half-Heusler LuNiBi [F-43m] was studied in DFT-r2SCAN, where its Poisson's ratio (Hill) equals 0.241, its polycrystalline longitudinal sound velocity equals 3.887 km s⁻¹, its speed of sound (shear waves, polycrystal) equals 2.270 km s⁻¹ and its θ_D^el equals 269.6 K.

Within PET-OMat-S+D3(BJ) (machine-learned potential), cubic InAs [F-43m] (-0.75% uniaxial strain parallel to [111]) is found to have a lowest zone-centre optic mode frequency (negative when imaginary) of 209.5 cm^-1.

cubic platinum nickel silicide PtNiSi [F-43m] was studied in WC, where its density of states within about 0.2 eV of the Fermi energy equals 0.623 states/eV per atom and its average Fermi velocity equals 6.545 10⁵ m/s.

Within PBE0@PBE, monoclinic Ge1 N4 Si2 [P2_1/m] (+1.6% uniaxial strain parallel to [001]) is found to have a calculated min. direct gap of 5.723 eV.

Within DFT-r2SCAN, ZrSi2O6 [C222] (+4.5% biaxial strain in the (001) plane) is found to have a calculated min. direct gap of 5.550 eV.

orthorhombic intermetallic CoNiCu2 [Imm2] was studied in DFT-PBEsol, where its heat of formation equals 0.11 eV/atom.

monoclinic Mg4 O8 Si1 Sn1 [C2/m] was studied in PW91, where its electron effective mass equals 0.34 mₑ.

Within PET-OMAD-S (machine-learned potential), orthorhombic gallium aluminum phosphide GaAl4P5 [Imm2] (at 1.5 GPa) is found to have a volume of 20.0 Å³/atom.

Within DFT (LDA), hexagonal intermetallic PdNi [P-6m2] (-1.5% equibiaxial strain in (10-10)) is found to have a density of states within about 0.2 eV of the Fermi energy of 1.993 states/eV per atom, an average Fermi velocity of 1.930 10⁵ m/s, a spin polarization ratio near the Fermi energy of -80.68 % and a largest local magnetic moment (spin contribution) of 0.814 Bohr magnetons.

rhombohedral tantalum tungsten molybdenum nitride TaWMoN3 [R3] was studied in DFT-PBEsol, where its crystal density equals 13.61 g/cm^3, its mean nearest-neighbor separation equals 2.182 Å, its lattice parameter a equals 4.987 Å, its unit-cell edge length c equals 8.544 Å and its mean distance between the nitrogen site and the 6 closest atoms equals 2.189 Å.

Within DFT-PBE, rhombohedral hafnium zirconium nitride Hf2Zr2N3 [R3m] (-2.25% equibiaxial strain in (10-10), other strain components zero) is found to have a density of states within about 0.2 eV of the Fermi energy of 0.567 states/eV per atom, a strain energy E_s of 21.14 meV atom⁻¹ and an average in-plane normal stress (+ tensile, − compressive) of -11.93 GPa.

Within GFN1-xTB (tight binding), SnSi4C5 [I-4m2] is found to have an electron effective mass of 0.44 mₑ.

Within Stillinger-Weber (force field), a two-dimensional structure of Mo1 Se1 Te1 (uniaxial strain of +3% parallel to the shortest primitive vector) is found to have a strain energy E_s of 8.196 meV atom⁻¹ and a uniaxial stress as force per unit width (positive for tension) of 2.522 N/m.

cubic potassium gold bismuth iodide K2AuBiI6 [Fm-3m] was studied in DFT-PBEsol, where its heat of formation equals -0.87 eV/atom.

Rb2PtF6 [P-3m1] (+1.5% shear strain between [11-20] and [1-100]) was studied in DFT-PBE, where its strain energy E_s equals 0.157 meV atom⁻¹ and its shear stress component equals 0.191 GPa.

orthorhombic MgSiN2 [Pna21] was studied in HSE06@PBE, where its calculated E_gap equals 5.50 eV. In the lab, it shows a band gap of 5.6 eV (wurtzite-type superstructure, orthorhombic, powder, X-ray absorption and emission spectroscopy).

Within revPBE, tetragonal intermetallic IrAg2CuAl2 [P-4m2] is found to have a volume of 18.6 Å³/atom.

trigonal indium scandium aluminum nitride InScAl2N4 [P3m1] was studied in PET-MAD-S 1.6 (machine-learned potential), where its volume equals 12.6 Å³/atom.

orthorhombic Cu1 Mn1 O4 Sb1 [Pnma] was studied in PBE+U, where its lattice parameter a equals 11.43 Å, its b equals 6.179 Å and its unit-cell edge length c equals 5.461 Å.

Within PET-MAD-S 1.6 (machine-learned potential), B1 AlN (remark: without LO-TO splitting) is found to have a maximum zone-center phonon frequency (no LO-TO splitting) of 447 cm^-1. As measured, AlN (F-43m) has a highest zone-centre phonon of 646 cm⁻¹ (film, infrared spectroscopic ellipsometry).

Within DFT (LDA), Cu6Ir3Pt [P-6m2] (at 6 GPa) is found to have a density of states within about 0.2 eV of the Fermi energy of 0.863 states/eV per atom.

ThCr2Si2-type BaCo2As2 (alternating spin-up and spin-down (100) planes) was studied in DFT-PBE, where its crystal density equals 6.852 g/cm^3 and its mean nearest-neighbor separation equals 2.540 Å.

CaPbZr2O6 [Amm2] was studied in RPBE (remark: doubtful: it includes the strain energy of another functional's geometry), where its heat of formation equals -2.68 eV/atom.

Within PBE+D3(BJ), AuO2 [Cmcm] (-1.5% biaxial strain in the (001) plane) (remark: doubtful) is found to have an out-of-plane strain ε_⊥ for the (001) orientation of 1.116 %.

rhombohedral Ge1 Sb2 Te4 [R-3m] (+1% uniaxial strain parallel to [1-100]) was studied in DFT-PBEsol, where its calculated E_gap equals 0.00 eV.

Within DFT (LDA), orthorhombic Ba1 Hf1 O6 Sr1 Ti1 [Pmm2] (-1.5% equibiaxial strain in (001)) is found to have a lattice parameter a of 5.542 Å, a b of 5.546 Å, a unit-cell edge length c of 4.105 Å, a crystal density of 7.205 g/cm^3, a mean nearest-neighbor separation of 2.078 Å and a d_min(Hf–first shell) of 2.020 Å.

Within DFT (LDA), cubic indium gallium antimonide In3GaSb4 [P-43m] is found to have a volume of 32.4 Å³/atom.

TiO2 [P42/nmc] was studied in DFT (LDA), where its crystal density equals 4.734 g/cm^3, its mean nearest-neighbor separation equals 1.885 Å, its lattice parameter a equals 3.343 Å, its unit-cell edge length c equals 5.013 Å and its mean distance between the titanium site and the 8 closest atoms equals 2.112 Å. Experiment gives TiO2 (rutile, P42/mnm) a density of 4.2 g/cm³.

monoclinic barium indium niobium oxide Ba4InNbO8 [C2/m] was studied in SCAN, where its harmonic mean of the directional hole effective masses equals 1.784 mₑ.

monoclinic zirconium titanium platinum silicide ZrTi2PtSi4 [Pm] (-1.5% equibiaxial strain in (001)) was studied in PET-OMat-S (machine-learned potential), where its volume equals 15.7 Å³/atom.

tetragonal calcium lutetium tantalum oxide Ca2LuTaO6 [P4/mmm] was studied in HSEsol, where its calculated min. direct gap equals 2.404 eV.

Within DFT-PBE, monoclinic Ge1 Pd4 Si3 [Pm] (-1% uniaxial strain parallel to [100]) is found to have a maximum distance from Ge to its first-shell neighbors of 2.839 Å and a mean strain normal to the load axis of 0.369 %.